First-principles data

Formula  Symmetry  Case  lab value  Theory  Volume [Å³/atom]
intermetallic GaPb$_{3}$  P6$_{3}$/mmc  +2% biaxial strain parallel to (0001)  -  SCAN  29
LiBiI$_{4}$ (lithium bismuth iodide)  Imma  -1% biaxial strain parallel to (001)  -  PET-OMat-S (machine-learned potential)  40
B$_{2}$O$_{3}$-I  -  -  volume 9.05 Å³/atom (diffraction)  PBE  9
HgTe  P3221  +2% biaxial strain in the (0001) plane  unstrained HgTe (F-43m): volume 33.50 Å³/atom (diffraction)  PBEsol  30
Cu$_{3}$PS$_{4}$  Pm  -0.8% biaxial strain parallel to (001)  unstrained Cu3PS4 (Pmn21): volume 17.52 Å³/atom (diffraction)  PBEsol  17
NbZr$_{2}$O$_{6}$ (niobium zirconium oxide)  Immm  -0.8% biaxial strain parallel to (001)  -  PET-MAD-S 1.6 (machine-learned potential)  11
Cd$_{2}$CrGe$_{2}$ (cadmium chromium germanide)  Imm2  -  -  BLYP  24
Cd$_{2}$SSe  P$\bar{4}$m2  -  -  PBEsol  26
Li$_{2}$TaNbO$_{6}$ (lithium tantalum niobium oxide)  R3  +1.5% biaxial strain parallel to (0001)  -  PBE  11
R8 Ge  R$\bar{3}$  +0.8% biaxial strain parallel to (0001)  unstrained Ge (Fd-3m): volume 22.63 Å³/atom (diffraction)  MACE-MPA-0 (machine-learned potential)  22
In$_{2}$AlSb$_{3}$ (indium aluminum antimonide)  P3m1  -  -  WC  33
SiGe  P-3m1  -  -  r²SCAN  21
WTa3O8  Cmmm  -  -  revPBE  12
HfZrO$_{4}$ (hafnium zirconium oxide)  Pc  -  -  vdW-DF2  13
Ga$_{3}$AlO$_{6}$ (gallium aluminum oxide)  Cm  -1.5% biaxial strain parallel to (010)  -  GFN1-xTB (tight binding)  11
AlInO$_{3}$ (aluminum indium oxide)  R$\bar{3}$c  -  -  PBE  10